Simulation summary

With r²SCAN+rVV10, we obtain for Ag1 Sb2 Te4 (R3m, No. 160) an E$_{exfol}$ of 34.6 meV/Å² and an exfoliation energy excluding the vdW contribution of 15.4 meV/Å². Calculations on titanyl bromide (TiOBr$_2$) (C2/m, No. 12) with r²SCAN+rVV10 yield a ρ of 4.30 g/cm3, an E$_{compound}$ − E$_{competing}$ phases of 5 meV/atom and a cohesive energy E$_c$ of 4.78 eV/atom. Measurements on TiOBr2 (phase not stated) find a density of 3.42 g/cm³ (293 K). With r²SCAN, we obtain for Se2 Th1 U1 (P4/mmm, No. 123) an E$_f$ of -1.59 eV/atom. Calculations on model 774544 of the copper (111) surface with an extra 1 Cl, 2 O and 1 H with PBEsol yield an energy change from the start of -0.78 eV. With PET-MAD, on structures that it relaxed and DFT didn't, we obtain for Mg2 Ni1 Si1(11$\bar{2}$0) surface (P6$_3$/mmc, No. 194) (remark: on (11−20), with the saddle 0.23 eV below the gas) a H$_2$ dissociation barrier starting from the gas-phase molecule, with energies and relaxed structures from a machine-learned interatomic potential of 0.00 eV. With PBEsol, we obtain for aluminum arsenate (AlAsO$_4$) (Cmcm, No. 63) a volume per atom of 10.5 Å3/atom. Experimentally, AlAsO4 (P3121) has a volume of 13.63 Å³/atom (293 K, diffraction). Calculations on Lu1 Pt1 Sn1 (F$\bar{4}$3m, No. 216) with r²SCAN+rVV10 yield a volume per atom of 22.9 Å3/atom. With r²SCAN+rVV10, we obtain for Ba1 In1 Lu1 Te4 (Pnma, No. 62) a calculated direct gap E$_g$^dir of 0.78 eV. Calculations on As2 Ba1 Si1 (I$\bar{4}$m2, No. 119) with HSE06 yield a calculated VBM–CBM gap of 0.38 eV. With r²SCAN, we obtain for cesium hexafluorosilicate (Cs$_2$SiF$_6$) (Fm$\bar{3}$m, No. 225) a hole self-trapping energy of 1.72 eV and a position of the hole polaron level relative to the valence band edge of 5.99 eV. Calculations on L12 trinickel aluminide with PBEsol yield a ρ of 7.74 g/cm3 and a total density of states (TDOS) at E$_F$ of 0.86 per eV per atom. In the lab, Ni3Al (Pm-3m) shows a density of 7.5 g/cm³. With B3LYP-D3(BJ) saddle energies with OrbMol vibrations in transition-state theory, we obtain for MeB(SMe)2 at 350 °C a log₁₀ S (selectivity for oxide) of -0.67. Calculations on Sm$_2$Hf$_2$O$_7$ pyrochlore with HSE06 (remark: 4f levels left out) yield a calculated VBM–CBM gap of 5.22 eV. With r²SCAN, we obtain for Ca3 Pd13 Sb2 (P4/mmm, No. 123) a magnetic moment per atom of 0.00 Bohr magnetons per atom. Calculations on HT-TiPtGe(112) surface with r²SCAN yield an E$_{vac}$ − E$_F$ of 4.64 eV. With r²SCAN+rVV10, we obtain for Cs2 F2 H1 K1 (I4/mmm, No. 139) a ρ of 3.80 g/cm3, an E$_{compound}$ − E$_{competing}$ phases of 26 meV/atom and a cohesive energy E$_c$ of 3.13 eV/atom.